Simulation summary

Calculations on Cu1 Ga5 Ti4 [P4/mmm, #123] with r2SCAN meta-GGA yield a volume of 15.0 Å3/atom. Calculations on ilmenite-type ZnTiO₃ [R-3, #148] with r2SCAN meta-GGA yield a volume of 10.3 Å3/atom. With r2SCAN+D4, we obtain for Si2 Te1 [Cmcm, #63] a volume of 26.0 Å3/atom. With HSE06 hybrid DFT, we obtain for ordered LiMg₀.₅Cd₀.₅As [P-4m2, #115] a volume of 20.1 Å3/atom. Calculations on Sc1 Sn1 Zr2 [Cmcm, #63] with r2SCAN meta-GGA yield a volume of 22.4 Å3/atom. Calculations on In1 Na1 O2 [R-3m, #166] with r2SCAN+rVV10 yield a volume of 12.2 Å3/atom. Experiment gives Cs1 Pr1 Te3 Zn1 (Cmcm) a volume of 37.15 Å³/atom (153 K, diffraction). Calculations on Cs1 Pr1 Te3 Zn1 [Cmcm, #63] with r2SCAN+rVV10 yield a volume of 37.6 Å3/atom. When Cs1 Sb1 Se2 (P21/c) is measured, the volume is 35.65 Å³/atom (diffraction). Calculations on Cs1 Sb1 Se2 [P2₁/c, #14] with r2SCAN meta-GGA yield a volume of 36.9 Å3/atom. With DFT (PBEsol), we obtain for Ni2 P3 Ti4 [Amm2, #38] a volume of 12.8 Å3/atom. Calculations on SmAgSi [P-62m] with r2SCAN meta-GGA yield a volume of 20.9 Å3/atom. Calculations on LiMg5In4 [P-1] with r2SCAN meta-GGA yield a volume of 22.1 Å3/atom. Calculations on thortveitite-type Ca₂As₂O₇ with HSE06 hybrid DFT yield a volume of 14.5 Å3/atom. Calculations on In3 O5 Rb1 [Pnma, #62] with HSE06 hybrid DFT yield a volume of 15.2 Å3/atom. Calculations on Ca1 Ge1 Zn1 [P6₃/mmc, #194] with r2SCAN meta-GGA yield a volume of 21.6 Å3/atom. With r2SCAN+rVV10, we obtain for ordered GeTe₀.₅S₀.₅ [P2₁/m, #11] a volume of 24.1 Å3/atom. Calculations on In3 Mg1 Pd2 [Cmcm, #63] with r2SCAN meta-GGA yield a volume of 20.8 Å3/atom. Calculations on TaV2W2Si10 [I4/mmm] with r2SCAN meta-GGA yield a volume of 13.3 Å3/atom. Calculations on Y8Al7VO24 [P-1] with r2SCAN meta-GGA yield a volume of 10.3 Å3/atom. With r2SCAN+rVV10, we obtain for B1 Mg2 Ni6 [Fm-3m, #225] a volume of 11.1 Å3/atom. Calculations on Ba8CdNi7F32 [P1] with r2SCAN+U yield a volume of 14.9 Å3/atom. As measured, KAgO (I4/mmm) has a volume of 22.40 Å³/atom (diffraction). Calculations on KAgO [I4/mmm] with r2SCAN+rVV10 yield a volume of 21.4 Å3/atom. In experiments on O3 Sm2 (C2/m), the volume is 14.97 Å³/atom (diffraction). Calculations on O3 Sm2 [Immm, #71] with r2SCAN+rVV10 yield a volume of 17.2 Å3/atom. Calculations on As7 Ca8 F8 Mg8 O32 Zr1 [C2, #5] with r2SCANh yield a volume of 12.3 Å3/atom. Calculations on Cu4 Mg1 Y3 [R-3m, #166] with r2SCAN meta-GGA yield a volume of 19.5 Å3/atom. With r2SCAN meta-GGA, we obtain for ThPt2Ge2 [P4/nmm] a volume of 19.1 Å3/atom. With r2SCAN meta-GGA, we obtain for LuYO2(O2) [Cm] a volume of 12.6 Å3/atom. With r2SCAN meta-GGA, we obtain for Al2 Pd5 Pr1 [I4/mmm, #139] a volume of 16.4 Å3/atom. With HSE06 hybrid DFT, we obtain for Ca7 Mn1 O16 V8 [C2, #5] a volume of 11.4 Å3/atom. Calculations on In9 N9 Sr19 [C2/m, #12] with r2SCAN+rVV10 yield a volume of 26.7 Å3/atom. With r2SCAN+rVV10, we obtain for Ba1 P1 Rb1 S4 [Pnma, #62] a volume of 27.5 Å3/atom. With r2SCAN meta-GGA, we obtain for Ca3 Ge2 Ir2 [Pbcm, #57] a volume of 21.5 Å3/atom. Experimentally, Y3TaO7 (C2221) has a volume of 13.17 Å³/atom (diffraction). Calculations on Y3TaO7 [C2221] with r2SCAN+rVV10 yield a volume of 13.2 Å3/atom.